Calculated properties

We ran PBE on rhombohedral lead metastannate (PbSnO3) in R3m and found that its D_calc is 8.614 g/cm³, its mean NN distance is 2.137 Å, its unit-cell parameter a is 5.865 Å, its cell parameter along the c axis is 7.258 Å and its avg. NN distance at the Sn site (3 neighbors) is 2.053 Å. In experiments on PbSnO3 (phase not stated), the density is 8.1 g/cm³. When rhombohedral Mg2SnSiO6 in R3 (+3.6% uniaxial strain parallel to [0001]) is calculated with rigid-ion Morse (force field), the energy relative to the unstrained structure is 9.152 meV/atom and the longitudinal stress in uniaxial tension (+) or compression (−) is 7.790 GPa. When a nanosheet of GeBi2Se2Te2 (in-plane uniaxial ε = -2%, ⊥ shortest lattice translation) is calculated with PBE, the energy relative to the unstrained structure is 2.058 meV/atom and the σ2D (uniaxial, tensile positive) is -1.469 N/m. When trigonal ZrHf2C3 in P-3m1 is calculated with SevenNet-0 (machine-learned potential), the volume is 12.8 Å³/atom. We ran PBE on orthorhombic cadmium selenate (CdSeO4) in Cmcm (+0.75% uniaxial strain parallel to [100]) and found that its hole effective mass mh* harmonically averaged over directions is 1.688 mₑ, its energy relative to the unstrained structure is 0.218 meV/atom and its longitudinal stress in uniaxial tension (+) or compression (−) is 0.623 GPa. We ran PBE+D4+U on zincblende zinc oxide (+1.8% [001]/[110] shear strain) (remark: without LO-TO splitting) and found that its top zone-centre optical mode is 396 cm-1. Experimentally, ZnO (P63mc) has a highest zone-centre phonon of 552 cm⁻¹ (the silent B1 mode, at 10 K, by inelastic neutron scattering, on a single crystal). When orthorhombic sodium tantalate in Pnma is calculated with HSE06@PBE, the computed minimum direct energy gap is 4.514 eV. When it is measured, the band gap is 4.0 eV (perovskite, powder, solid-state synthesis at 850 °C). We ran PBEsol on Sr2TiSnO6 in I4/m (+0.5% biaxial strain in the (001) plane) and found that its computed minimum direct energy gap is 3.018 eV. We ran PBEsol on trigonal Cu4In3GaO8 in P-3m1 and found that its volume is 13.0 Å³/atom. When hexagonal Nb2W3C2N3 in P-6m2 (biaxial ε∥ = -2%, (0001) plane) is calculated with MACE-MPA-0 (machine-learned potential), the energy relative to the unstrained structure is 19.13 meV/atom and the mean in-plane normal stress in the tension-positive convention is -16.13 GPa. When Ba2NbSnO6 in P4/mmm (+0.8% biaxial strain in the (110) plane) is calculated with PBE, the energy relative to the unstrained structure is 0.989 meV/atom and the mean in-plane normal stress in the tension-positive convention is 1.668 GPa. When a nanosheet of PtSn2S6 is calculated with WC (remark: doubtful: it includes the strain energy of another functional's geometry), the formation energy is -0.44 eV/atom. When trigonal Zr3SSe4Te in P3m1 is calculated with LDA, the average DOS within approximately ±0.2 eV of the Fermi level is 0.159 states/eV per atom. We ran LDA on zincblende silicon carbide and found that its computed band gap is 1.32 eV. In experiments on it, the band gap is 2.42 eV (2 K). When tetragonal PbSrTi2O6 in P4mm (in the BaSrTi2O6 lattice) is calculated with revPBE, the computed minimum direct energy gap is 2.464 eV. When AlB2-type HfB2 in P6/mmm (+2.4% biaxial strain in the (0001) plane) is calculated with PBEsol, the volume is 10.1 Å³/atom. In the lab, unstrained HfB2 (P6/mmm) shows a volume of 9.90 Å³/atom (diffraction).